| compound | space group | case | method | remark | result | measured |
|---|---|---|---|---|---|---|
| La2Ni2GaAs | P-6m2 | - | vdW-DF3-opt2 | - | volume 20.8 Å³ per atom | - |
| Cd<sub>4</sub>Se<sub>3</sub>Te | Cm, monoclinic | - | GW (G₀W₀@HSE06) | - | calculated band gap 1.58 eV | - |
| CdMn2ZrO6 | R3 | - | OFR2 | - | mean electron mass 3.10 electron masses | - |
| InGa<sub>5</sub>Sb<sub>4</sub>As<sub>2</sub> | P1, triclinic | - | r2SCAN meta-GGA | - | energy of formation -0.27 eV per atom | - |
| Mg<sub>2</sub>Zn<sub>2</sub>S<sub>3</sub>Te | Amm2, orthorhombic | uniaxially strained by -3.6% along [010], zero transverse strain | r2SCAN meta-GGA | - | mean distance to the nearest neighbour 2.396 Å; shortest distance from Zn to its first shell of neighbours 2.338 Å; longest distance from Zn to its first shell of neighbours 2.554 Å | - |
| mohite (dicopper tin trisulfide) | - | -1% uniaxial strain parallel to [001] | r2SCAN meta-GGA | - | volume 19.9 Å³ per atom | unstrained Cu2SnS3 (Cc): volume = 20.06 Å³/atom (293 K, diffraction) |
| La<sub>2</sub>C<sub>2</sub>P<sub>4</sub>ClF | Pm, monoclinic | - | HSE06 hybrid DFT | - | calculated band gap 0.46 eV | - |
| L12 MnNi<sub>3</sub> | - | - | MEAM (force field) | without LO-TO splitting | top optical phonon 318 cm⁻¹ | - |
| Ag<sub>2</sub>CdSiSe<sub>2</sub>Te<sub>2</sub> | Fmm2, orthorhombic | - | DFT (PBEsol) | - | shear modulus (Hill average) 14.81 GPa; Young's modulus (Hill average) 40.58 GPa; Poisson's ratio (Hill average) 0.370; longitudinal speed of sound in a polycrystal 3.528 km/s; transverse speed of sound in a polycrystal 1.602 km/s; elastic Debye temperature 177.8 K | - |
| KZnSb (potassium zinc antimonide) | P6<sub>3</sub>/mmc, hexagonal | - | PET-MAD-S 1.6 (machine-learned potential) | - | mean lattice thermal conductivity at 300 K 3.667 W/(m K); lattice thermal conductivity across the c axis at 300 K 4.905 W/(m K); lattice thermal conductivity along the c axis at 300 K 1.190 W/(m K); mean lattice thermal conductivity at 300 K with a single isotope of each element 3.760 W/(m K) | - |
| Al<sub>2</sub>PAs | Pmc2<sub>1</sub>, orthorhombic | - | CAM-B3LYP | - | calculated smallest direct gap 5.281 eV | - |
| RbBa<sub>2</sub>TlI<sub>6</sub> (rubidium barium thallium iodide) | R3, rhombohedral | - | optB88-vdW | - | energy of formation -1.83 eV per atom | - |
| Sc-Pt compound ScPt<sub>7</sub> | Fm-3m, cubic | - | r2SCAN meta-GGA | - | electron-phonon coupling constant λ 0.382; electrons' mean free path at 300 K 6.176 nm | - |
| LiBa<sub>2</sub>AgP<sub>2</sub> (lithium barium silver phosphide) | P-6m2, hexagonal | using the LiBa<sub>2</sub>AgAs<sub>2</sub> cell parameters | HSE06 hybrid DFT | - | calculated band gap 1.30 eV | - |
| Pd-Fe compound Pd<sub>7</sub>Fe | Fm-3m, cubic | - | optB86b-vdW+SOC | - | calculated band gap 0.00 eV | - |
| Ir<sub>4</sub>Bi<sub>4</sub>SeS<sub>3</sub> | R3, rhombohedral | - | PET-MAD-S 1.6 (machine-learned potential) | - | bulk modulus 131 GPa | - |
| NaInH<sub>4</sub> (sodium indium hydride) | Cmcm, orthorhombic | - | DFT (PBEsol) | - | calculated band gap 3.86 eV | - |
| CaAuSi (calcium gold silicide) | Pmma, orthorhombic | - | r2SCAN meta-GGA | - | resistivity at 300 K 17.5 μΩ cm | - |
| Ni-Ag compound Ni<sub>5</sub>Ag | P4/mmm, tetragonal | using the Ni<sub>5</sub>Cu cell parameters | HSE06 hybrid DFT | - | density of states within about 0.2 eV of the Fermi level 0.406 states/eV per atom; spin polarisation near the Fermi level -48.72 %; largest spin moment on one atom 1.015 μB | - |
| TiNbMoCu | F-43m | +1% biaxial strain in the (001) plane | WC | - | density of states within about 0.2 eV of the Fermi level 1.005 states/eV per atom; mean Fermi velocity 3.311 10⁵ m/s | - |
| In<sub>4</sub>P<sub>3</sub>As | P3m1, trigonal | - | r2SCAN meta-GGA | without LO-TO splitting | top optical phonon 332 cm⁻¹ | - |
| Nb-Ta compound NbTa<sub>4</sub> | I4/mmm, tetragonal | using the NbW<sub>4</sub> cell parameters | DFT (PBEsol) | - | resistivity at 300 K 11.2 μΩ cm | - |
| Au3SF2 | Immm | +2.4% uniaxial strain along [100] | rVV10 | - | volume 17.7 Å³ per atom | - |
| Sc-Ru-Co compound Sc<sub>2</sub>RuCo | Fm-3m, cubic | - | r2SCAN meta-GGA | - | lattice constant a 6.298 Å; density 6.644 g/cm³; mean distance to the nearest neighbour 2.727 Å | - |